Calculated properties

Formula  Space group  Case  expt.  Functional  Remark  Result
triclinic Fe3(OH)F5  P1  -  -  r2SCAN+U  -  average volume per atom 12 Å³ per atom
LaCuS2  P21/c  -  -  r²SCAN  -  r2SCAN-calculated ε_inf 8.24
tetragonal BaHfN2  P4/nmm  -  -  r2SCAN+rVV10  -  ρ_calc 8.05 g cm⁻³; energy above the lowest-energy combination of other phases -111 meV atom⁻¹; cohesive energy Ec 6.27 eV/atom
rhombohedral UB  R-3m  -  -  r²SCAN  -  bulk modulus B 86 GPa
Rb2MoS3  Cmcm  -  -  r2SCAN+rVV10  -  net spin moment 0.0 μ_B/atom
monoclinic MnVO4  P2_1/m  -  -  PBE  -  net spin moment 0.0 μ_B/atom
hexagonal La2Al2I  P6_3/mmc  -  -  r²SCAN  -  net spin moment 0.0 μ_B/atom
tetragonal TaMnNi2  I-4m2  -  -  r²SCAN  -  formation energy -0.2 eV/atom
monoclinic Mn3Fe2F12  P2/c  -  -  r2SCAN+U  -  theoretical E_gap 1.9 eV
monoclinic Cu2BH3S4  Cm  -  -  HSEsol  -  theoretical E_gap 3.2 eV
BaHgCdSb2  Pnma  -  -  r²SCAN  -  net spin moment 0.0 μ_B/atom
orthorhombic Ti2RuOs3Ge2  Cmmm  -  -  r²SCAN  -  ρ_calc 13.50 g cm⁻³; energy above the lowest-energy combination of other phases 53 meV atom⁻¹; cohesive energy Ec 6.43 eV/atom; density of states at the Fermi level 0.04 per eV per atom
orthorhombic USc2Ti2Pt5  Cmcm  -  -  r²SCAN  -  ρ_calc 12.63 g cm⁻³; energy above the lowest-energy combination of other phases 29 meV atom⁻¹; cohesive energy Ec 6.21 eV/atom; density of states at the Fermi level 0.87 per eV per atom
CaGd2  Fd-3m  -  -  PBE  -  ρ_calc 5.33 g cm⁻³; energy above the lowest-energy combination of other phases 147 meV atom⁻¹; cohesive energy Ec 2.95 eV/atom; density of states at the Fermi level 1.68 per eV per atom
orthorhombic neodymium chromite  -  -  -  a study of an altermagnet's splitting in HSE06 (with r2SCAN+U's k-mesh correction)  from a coarse k-mesh  mean altermagnetic spin-splitting energy calculated with the HSE06 hybrid functional 0.018 eV
Fe2VF6  P42/mnm  -  -  r2SCAN+U  -  average volume per atom 12 Å³ per atom
hexagonal ZnBeSe2  P6_3mc  -  -  HSE06  -  theoretical E_gap 3.3 eV
tetragonal Pd3Zn4  I4/mmm  -  -  r²SCAN  -  ρ_calc 9.90 g cm⁻³; energy above the lowest-energy combination of other phases 20 meV atom⁻¹; cohesive energy Ec 3.11 eV/atom; density of states at the Fermi level 0.28 per eV per atom
trigonal VReBr6  P31m  -  -  r2SCAN+U+rVV10  -  net spin moment 0.0 μ_B/atom
orthorhombic GdScS3  Pnma  -  volume 21.24 Å³/atom (diffraction)  PBE  -  average volume per atom 22 Å³ per atom
orthorhombic BaSrPb  Pnma  -  -  r2SCAN+rVV10  -  ρ_calc 5.76 g cm⁻³; cohesive energy Ec 3.18 eV/atom
Li4BrCl3  Pm-3m  -  -  HSE06  -  theoretical minimum direct band gap 7.30 eV
Rb2SmTiSe4  R-3m  -  -  r2SCAN+rVV10  4f moments left out  net spin moment 0.0 μ_B/atom
hexagonal KSnAs  P6_3mc  -  -  vdW-DF3-opt2  -  net spin moment 0.0 μ_B/atom
orthorhombic Ba2YGaO5  Imma  -  -  HSE06  -  theoretical E_gap 4.4 eV
orthorhombic MgFe2CrO6  Pna2_1  -  -  r²SCAN  -  average volume per atom 10 Å³ per atom
rhombohedral PdSnBr6  R3  -  -  HSE06  -  theoretical minimum direct band gap 1.18 eV
Ca3Be2Si2B12  I4/mmm  -  -  r²SCAN  -  ρ_calc 2.46 g cm⁻³; energy above the lowest-energy combination of other phases 23 meV atom⁻¹; cohesive energy Ec 5.53 eV/atom; density of states at the Fermi level 0.10 per eV per atom
monoclinic Na2PbTiO4  Cm  -  -  r²SCAN  -  average volume per atom 16 Å³ per atom
danburite (CaSi2B2O8)  -  -  -  an optimally tuned hybrid  -  theoretical E_gap 9.7 eV
orthorhombic Cs2Pd  Pnma  no spin  -  r2SCAN+rVV10  -  ρ_calc 5.08 g cm⁻³; cohesive energy Ec 1.96 eV/atom
rhombohedral Mg(ClO4)2 (magnesium perchlorate)  R-3  -  Mg(ClO4)2 (P21/c): volume 12.82 Å³/atom (296 K, diffraction)  r2SCAN+rVV10  -  average volume per atom 13 Å³ per atom